Within MACE-MPA-0 (machine-learned potential), hexagonal Mg3SeTe2 (space group P-6m2) (remark: doubtful: the cell is unstable against strain in DFT) is found to have an elastic stiffness constant C11 of 79.97 GPa, an elastic stiffness constant C12 of 31.92 GPa, an elastic stiffness constant C13 of 24.91 GPa, an elastic stiffness constant C33 of 113.7 GPa and an elastic stiffness constant C44 of -52.15 GPa.

Within DFT (r2SCAN), hexagonal AlN (space group P63mc) (in the unit cell of NbN) (remark: without LO-TO splitting) is found to have a maximum zone-center phonon frequency (no LO-TO splitting) of 706 cm^-1. In the lab, AlN (F-43m) shows a highest zone-centre phonon of 646 cm⁻¹ (film, infrared spectroscopic ellipsometry).

Within DFT (PBE), tetragonal Mn3NiN (space group P4/mmm) is found to have a volume of 10.8 A^3/atom. Experiment gives Mn3NiN (Pm-3m) a volume of 11.74 Å³/atom (diffraction).

orthorhombic HfZr3O8 (space group Pmm2) (-3% isotropic strain within the (001) plane) was studied in DFT (PBEsol), where its hole effective mass (harmonic mean over directions) equals 1.091 m_0, its strain energy equals 38.64 meV atom⁻¹ and its mean in-plane normal stress in the tension-positive convention equals -19.07 GPa.

Within MACE-MPA-0 (machine-learned potential), Zr2Rh4AlSb (space group R-3m) is found to have a volume of 16.8 A^3/atom.

Within HSE03, cuprite-type Ag2O (space group Pn-3m) is found to have a calculated energy band gap of 1.06 eV. Measurements on it find a band gap of 1.2 eV.

Within PBE+D3(BJ), hexagonal WSeS (space group P-6m2) (remark: without LO-TO splitting) is found to have a maximum zone-center phonon frequency (no LO-TO splitting) of 427 cm^-1. As measured, WSeS (Janus 2H-type monolayer, P3m1) has a highest zone-centre phonon of 423 cm⁻¹ (monolayer, 10 K, Raman).

Within DFT (LDA), trigonal AlBAs2 (space group P-3m1) is found to have a volume of 17.0 A^3/atom.